Crystal	Symmetry	System	Functional	Calculated band gap E_g [eV]	observed
SrPtGe	P2₁3, no. 198	(001) slab, 9.9 Å film	HISS	0.0	-
Ni3Ti-type TiPt₃	-	(0001) slab, 6.7 Å film	r²SCAN+D3(BJ)-ATM+SOC	0.0	-
InGa₂P₂Sb	Cm, no. 8	(010) slab, 8.2 Å film	DFT-PBEsol	1.0	-
LiCl	P42/mnm	(101) surface, 10.1 Å film	r²SCAN+D4	6.4	bulk LiCl (Fm-3m): band gap = 9.4 eV
BaIn₂O₄	Fd-3m, no. 227	-	DFT-HSE06	3.1	BaIn2O4 (monoclinic, P21/c): band gap = 2.8 eV (powder, diffuse reflectance)
ordered Mg₀.₅Cd₀.₅Te	Cm, no. 8	(010) slab, 4.6 Å film	DFT-HSE06	3.2	-
NbIrB₃	Cmcm, no. 63	(001) slab, 9.5 Å film	mBEEF	0.0	-
SrCa2Al	-	(110) film, about 8 Å thick (on the ordered crystal's own axes)	PBEsol+D3	0.0	-
ilmenite-type zinc metastannate	R-3, no. 148	(10-11) slab, 4.4 Å film	DFT-PBEsol	1.6	bulk ZnSnO3 (R-3): band gap = 3.7 eV (powder, optical absorption)
RbMoCl₆	R-3m, no. 166	-	optPBE-vdW	0.0	-
CaTeMoO₆	P-42₁m, no. 113	-	rev-vdW-DF2	3.1	-
ordered In₀.₅Ga₀.₅P₀.₇₅As₀.₂₅	Cm, no. 8	(010) slab, 10.1 Å film	HISS	2.3	-
PdAuAgSn₂	P3m1, no. 156	-	HISS	0.0	-
ZrNb₃N₄	P-6m2, no. 187	(11-20) slab, 4.5 Å film	DFT-PBEsol	0.0	-
Ni₃Ag₃Au₂In₁₆	I222, no. 23	-	DFT-HSE06	0.0	-
La₃RhAl₃Ge₂	P-62m, no. 189	(10-10) slab, 12.5 Å film	r²SCAN+D3(BJ)-ATM+SOC	0.0	-